First-principles data

ordered NiGe0.25Si0.75 (space group R3), uniaxial strain ∥ [1-100]: +2.4% by GGA-PBE → volume 12.1 Å³/atom
Ge2SbScSe5 (space group P3m1) by GW (G0W0@PBE) → calculated band gap 0.90 eV
Co3FeMnNi3 (space group P-4m2), (001) biaxial strain, ε = -3% by r2SCAN meta-GGA → lattice constant a 3.401 Å, lattice constant c 7.530 Å, density 8.839 g/cm³, mean distance to the nearest neighbour 2.405 Å, shortest distance from Co to its first shell of neighbours 2.405 Å, longest distance from Co to its first shell of neighbours 2.561 Å
ordered SnS0.25Se0.25Te0.5, 2D sheet by rev-vdW-DF2 → hole mass (harmonic mean over directions) 0.330 m_e
Al2O7Si2 (space group C2/c) by MACE-MPA-0 (machine-learned potential) → formation energy -3.05 eV/atom; vs experiment: Al2O7Si2 (phase not stated): formation enthalpy -767.5 kcal/mol (298 K)
Au2CaSi2 (space group I4/mmm), cell parameters taken from LaAu2Si2 by BLYP → calculated band gap 0.00 eV
CGeSi4 (space group P3m1) by MACE-MPA-0 (machine-learned potential) → elastic constant C44 35.30 GPa, Poisson's ratio (Hill average) 0.324, Vickers hardness (empirical estimate) 5.124 GPa
La4N3F3 (space group P2/m), -3% biaxial strain in the (001) plane by HSEsol → calculated band gap 1.73 eV
SnZnSSe, sheet, on the lattice of SnCdSSe by GGA-PBE (remark: doubtful) → electron affinity 4.27 eV
In4Ni (space group I4/mmm) by GGA-PBEsol → formation energy -0.01 eV/atom
Co3Li2NbO8 (space group R-3m), uniaxial strain ∥ [1-100]: -2% by GGA-PBE → energy relative to the unstrained cell 2.347 meV/atom, uniaxial stress, positive in tension -3.565 GPa
beta-CSi by SevenNet-l3i5+D3(BJ) (machine-learned potential) → volume 10.3 Å³/atom; vs experiment: volume 10.35 Å³/atom (diffraction)